Compound & Space group & System & measured & Functional & Remark & Result \\
\hline
orthorhombic AsAuSr & No. 63 & - & - & HISS & - & theoretical band gap 0.82 eV \\
Ba3BrCl5 & Amm2 & - & - & r²SCAN & - & volume 30.6 Å³ per atom \\
hexagonal AsCMoTi & No. 186 & - & - & HSE12+SOC & - & density of states within about 0.2 eV of the Fermi level 0.345 states/eV per atom \\
3R-molybdenum disulphide & No. 160 & - & - & HSE06+D3(BJ) & - & theoretical band gap 1.42 eV \\
Sn6S2Se3Te & C2/m & on the lattice of Pb6S2Se3Te & - & GGA-PBEsol & - & mean distance to the nearest neighbour 2.894 Å; mean distance from the Sn site to its 6 nearest neighbours 3.055 Å \\
InGa2P2As & I-4m2 & +3.6% biaxial strain in the (001) plane & - & SCAN0 & - & theoretical band gap 1.79 eV \\
rhombohedral aluminum nitride & No. 160 & -0.8% strain applied along the [0001] axis & AlN (F-43m): smallest direct gap 5.93 eV (film, spectroscopic ellipsometry) & r²SCAN & - & theoretical smallest direct gap 4.904 eV \\
hexagonal CaNiZn$_{4}$ & No. 187 & at the lattice parameters of CaNiCu$_{4}$ & - & r²SCAN & - & density of states within about 0.2 eV of the Fermi level 0.442 states/eV per atom; Drude plasma energy (mean over directions) 5.772 eV; Drude plasma energy (in the basal plane) 5.240 eV; Drude plasma energy (along c) 6.710 eV; resistivity times mean free path, ρλ (mean over directions) 10.82 10⁻¹⁶ Ω m²; resistivity times mean free path, ρλ (in the basal plane) 12.90 10⁻¹⁶ Ω m² \\
orthorhombic AuCo$_{2}$Zr$_{2}$ & No. 71 & - & - & DFT-LDA & - & net magnetic moment 0.00 μB per atom \\
hexagonal Pt$_{2}$RhZn$_{3}$Zr$_{3}$ & No. 189 & - & - & PBEsol+DMFT & - & largest lasting moment of a d shell in the paramagnet 0.052 μB; largest instantaneous moment of a d shell 1.115 μB; mass enhancement of the quasiparticles 1.019 \\
trigonal Pd$_{2}$Sn$_{3}$ & No. 164 & at the lattice parameters of Pd$_{2}$Ga$_{3}$ & - & HISS & - & density of states within about 0.2 eV of the Fermi level 0.312 states/eV per atom \\
hexagonal Be$_{2}$Zr & No. 191 & - & - & MS-B86bl & - & density of states within about 0.2 eV of the Fermi level 0.611 states/eV per atom; mean Fermi velocity 4.242 10⁵ m/s \\
tetragonal ordered CdSe$_{0.5}$Te$_{0.5}$ & No. 122 & at p = 2 GPa & - & SevenNet-0+D3(BJ) (machine-learned potential) & without LO-TO splitting & highest zone-center phonon frequency 193 cm⁻¹ \\
monoclinic MgS$_{5}$SeSr$_{5}$ & No. 8 & - & - & r²SCAN & - & volume 26.5 Å³ per atom \\
cubic Ga$_{2}$MnV & No. 216 & at the lattice parameters of VMnAl$_{2}$ & - & r²SCAN & doubtful & net magnetic moment 0.14 μB per atom \\
tetragonal Al$_{2}$FeMn & No. 123 & - & - & r²SCAN & - & density of states within about 0.4 eV of the Fermi level 0.565 states/eV per atom; spin polarisation near the Fermi level -35.24 %; largest spin moment on one atom 2.977 μB \\
L12 CrPt3 & Pm-3m & +2.25% biaxial strain in the (110) plane, other dimensions held & unstrained CrPt3 (Pm-3m): ordered moment 2.22 μB (for Cr, 300 K, ordered alloy) & r2SCAN+SOC & - & density of states within about 0.2 eV of the Fermi level 1.281 states/eV per atom; largest spin moment on one atom 3.323 μB; largest orbital moment on one atom, in size 0.155 μB \\
rhombohedral NaSeTeY & No. 160 & - & - & PET-MAD-S 1.6 (machine-learned potential) & - & elastic constant C44 20.15 GPa; Poisson's ratio (Hill average) 0.228; longitudinal speed of sound in a polycrystal 3.718 km/s; transverse speed of sound in a polycrystal 2.207 km/s; elastic Debye temperature 238.3 K \\
orthorhombic tridymite (silicon dioxide) & No. 20 & -0.8% strain applied along the [100] axis & unstrained SiO2 (P42/mnm): highest zone-centre phonon 966.2 cm⁻¹ (Raman) & r²SCAN & without LO-TO splitting & highest zone-center phonon frequency 1258 cm⁻¹ \\
tetragonal C$_{4}$Mo$_{3}$Zr & No. 139 & - & - & GGA-PBEsol & - & lowest optical phonon at the zone centre (negative if imaginary) 94.90 cm⁻¹ \\
orthorhombic ordered Ba$_{2}$Si$_{0.5}$Ge$_{0.5}$O$_{4}$ & No. 31 & at p = 4 GPa & - & GGA-PBEsol & - & volume 15.3 Å³ per atom \\
rhombohedral ordered Sc$_{0.5}$In$_{0.5}$N & No. 160 & - & - & PET-MAD-S 1.6+D3(BJ) (machine-learned potential) & - & bulk modulus 139 GPa \\
rhombohedral NSbTi$_{2}$ & No. 160 & - & - & GGA-PBEsol & - & formation energy -1.16 eV per atom \\
hcp copper & - & - & Cu (Fm-3m): volume 11.49 Å³/atom (180 K, diffraction) & HSE & - & volume 12.0 Å³ per atom \\